Simulation summary

At the r2SCAN level, a (1 1 1)-oriented YbPb$_3$ surface (Pm-3m) (8.3 Å slab) shows an average nearest-neighbour interatomic distance of 3.353 Å. At the r2SCAN level, Sc$_8$Ru$_2$ZnCu (I4/mmm) shows a density of states N(E) averaged over approximately E$_F$ ± 0.4 eV of 0.881 states/eV per atom and an energy of mixing ΔE$_{mix}$ (reference states: Sc$_4$RuZn and Sc$_4$RuCu, both in space group P4/mmm) of 5.566 meV/atom. At the PET-OMAD-S (machine-learned potential) level, Nb10MoWSn4 (I-42m) shows an average volume per atom of 18 Å³ per atom. At the PET-OMat-S (machine-learned potential) level, a neutral Rh vacancy (14-fold site) in Rh3In4 (R-3m) (28-atom cell, Rh-rich) shows a formation energy E$_f$ of 0.6 eV. According to r2SCAN, Co$_3$CuAu$_5$In$_6$ (P31m) (dopant pair: middle) has a density of states N(E) averaged over approximately E$_F$ ± 0.4 eV of 0.440 states/eV per atom, a degree of spin polarisation around E$_F$ of -40.09 % and a largest single-site spin moment (m$_{max}$) of 1.829 μ_B. At the SG4 level, BaPbRu$_2$O$_6$ (P3m1) shows an average volume per atom of 14 Å³ per atom. At the HSE06+D3 level, a 2D sheet of ordered W$_{0.5}$Mo$_{0.5}$SSe (P2/m) (2 layers thick) shows an average nearest-neighbour interatomic distance of 2.428 Å, a separation of the outermost nuclei along the surface normal of 9.614 Å and an average spacing between adjacent layers of 6.344 Å. According to SCAN, selenium replacing silicon (SeSi) in zircon-type ZrSiO$_4$ (on 1 of 6 sublattice sites) (remark: doubtful: it includes the strain energy of another functional's geometry) has a substitution energy of 8.6 eV. According to PBEsol+DMFT, the neutral lead vacancy (VPb) in lead iron tantalate (Amm2) (30 atoms per supercell) (remark: not the ground state) has a largest screened d-shell local moment in the paramagnetic phase of 4.613 μ_B and an instantaneous d-shell moment (maximum over sites) of 4.654 μ_B. According to PBEsol, a (0 0 1)-oriented HfCoSi surface (Pnma) (3.5 Å slab) has a density of states N(E) averaged over approximately E$_F$ ± 0.2 eV of 0.821 states/eV per atom. According to HSEsol, Ge substituting for Si in Ir2Si (Pnma) (1 in 8) has a density of states N(E) averaged over approximately E$_F$ ± 0.4 eV of 0.317 states/eV per atom. At the PBEsol level, Ca$_3$LaY$_4$C$_{16}$ (I4mm) shows a density of states N(E) averaged over approximately E$_F$ ± 0.4 eV of 0.208 states/eV per atom and an energy of mixing ΔE$_{mix}$ (reference states: LaYC$_4$ and CaYC$_4$, both in space group P4/nmm) of 1.970 meV/atom. At the r2SCAN level, MnFe$_6$Ge$_6$ (P6/mmm) shows a density of states N(E) averaged over approximately E$_F$ ± 0.4 eV of 0.446 states/eV per atom, a degree of spin polarisation around E$_F$ of -19.18 % and a largest single-site spin moment (m$_{max}$) of 4.029 μ_B. At the r2SCAN level, TiMo$_2$Al (F-43m) shows a density of states N(E) averaged over approximately E$_F$ ± 0.2 eV of 1.029 states/eV per atom and a mean Fermi velocity ⟨v$_F$⟩ of 2.547 10⁵ m/s. At the HSE06 level, the (11-20) surface of Ba4Rh2AuZn (P-6m2) (11.3 Å film) (remark: doubtful: it includes the strain energy of another functional's geometry) shows an E$_{surf}$ of 0.5 J/m². According to r2SCAN, phosphorus replacing copper (PCu) in chalcopyrite CuBSe$_2$ (on 1 of 8 sublattice sites) (remark: doubtful: a label or description may not fit the structure that was computed) has an avg. dopant–NN distance (4 neighbors) of 2.434 Å. According to LDA, a (11-20)-oriented CsRbO surface (R3m) (4.1 Å slab) (remark: doubtful: it includes the strain energy of another functional's geometry) has an E$_{surf}$ of 0.2 J/m². According to GAM, the neutral cobalt vacancy (VCo) (next to 4 Co, 4 Cu and 4 Ru) in RuCo$_3$Cu$_2$ (Amm2) (pure-element reservoirs, 36-atom supercell) (remark: doubtful: it includes the strain energy of another functional's geometry) has a formation energy E$_f$ of 1.8 eV. At the SCAN level, W substituting for Mo in Sr2MoO5 (C2/m) (1 in 4) shows a calculated width of the largest electronic gap close to E$_F$ of 2.727 eV and a calculated energy of the lowest unoccupied state relative to the highest occupied state of 2.727 eV. According to rev-vdW-DF2, a sheet of WMoS4 (Pc) (2 layers) has a calculated E$_{gap}$ of 1.3 eV. As measured, WMoS4 (alloy, P63/mmc) has a band gap of 2.2 eV (1 layer, 300 K, scanning tunnelling spectroscopy). According to PBEsol, a (10-10)-oriented La$_2$Cu$_3$Al surface (P6$_3$/mmc) (14.4 Å slab) has a workfunction of 2.4 eV. At the HSE06 level, Ag substituting for Cu (4-fold site) in MgCu5O8 (I-4m2) (1 in 10) (remark: not the ground state) shows a density of states N(E) averaged over approximately E$_F$ ± 0.4 eV of 0.100 states/eV per atom, a degree of spin polarisation around E$_F$ of -94.73 %, a total magnetic moment per cell of 18 μ_B and a largest single-site spin moment (m$_{max}$) of 1.088 μ_B. According to TPSS, TiMo3Se2Te6 (P3m1) (remark: doubtful: it includes the strain energy of another functional's geometry) has an E$_{form}$ of -0.4 eV per atom. According to r2SCAN, Ba$_3$TiAl$_2$O$_9$ (P-3m1) (remark: doubtful: the average over energy may be far from the value at the Fermi level itself, and can even change the other way) has a density of states N(E) averaged over approximately E$_F$ ± 0.4 eV of 0.711 states/eV per atom.